Simulation summary

Crystal; Symmetry; Case; Functional; Remark; Result; observed
Sn2In2Ag2Au3; No. 44; -; DFT (PBEsol); -; density of electronic states g(E) within roughly 0.2 eV on either side of the Fermi level 0.355 states/eV per atom; -
MgLaYO4; I4mm; at 2 GPa; PET-MAD-S 1.6 (machine-learned potential); -; atomic volume 12.5 Å^3/atom; -
W3NbS8; No. 25; under +1.5% shear between [100] and [001]; DFT-LDA; -; density of electronic states g(E) within roughly 0.4 eV on either side of the Fermi level 0.230 states/eV per atom; -
rutile VO2; P42/mnm; -0.5% biaxial strain in the (001) plane; r2SCAN meta-GGA; doubtful; "unit-cell parameter a 4.547 Å; c 2.785 Å; mass density 4.784 g cm⁻³; average nearest-neighbor distance ⟨dNN⟩ 1.902 Å; shortest O–X distance (X in the first shell) 1.902 Å; longest O bond length in the first coordination shell 1.919 Å"; "unstrained VO2 (C4 (rutile) type, P42/mnm): a = 4.55 Å; unstrained VO2 (rutile, P42/mnm): density = 4.67 g/cm³"
willemite-II Si3N4; -; under 5 GPa pressure; DFT (PBE); without LO-TO splitting; ω_max(Γ) 929 cm^-1; Si3N4 (beta, P63/m) at ambient pressure: highest zone-centre phonon = 1045 cm⁻¹ (ceramic, 300 K, micro-Raman)
CdMnB4H16; No. 35; -; DFT (PBEsol); -; atomic volume 8.5 Å^3/atom; -
SnTi2GeO8; No. 35; -; MACE-MPA-0 (machine-learned potential); -; bulk modulus B0 190 GPa; -
ordered SnSe0.75S0.25; No. 221; (111) in-plane biaxial strain of +1.2%; DFT (PBE); -; average in-plane stress (σxx + σyy)/2 (tensile > 0) 0.914 GPa; -
Ag2Au5; No. 166; (0001) in-plane biaxial strain of -1.5%; DFT (PBE); -; atomic volume 17.6 Å^3/atom; -
Sn4Pt3PdTi4; No. 215; -; PET-MAD-S 1.6 (machine-learned potential); -; lowest optical-branch frequency at the BZ center (negative for an imaginary mode) 77.16 cm^-1; -
ZrHfSr2O6; No. 225; under 5 GPa pressure; PET-OMAD-S (machine-learned potential); -; bulk modulus B0 184 GPa; -
ordered Ge0.375Si0.625; No. 8; -; PBE0; -; calculated minimum direct band gap 2.222 eV; -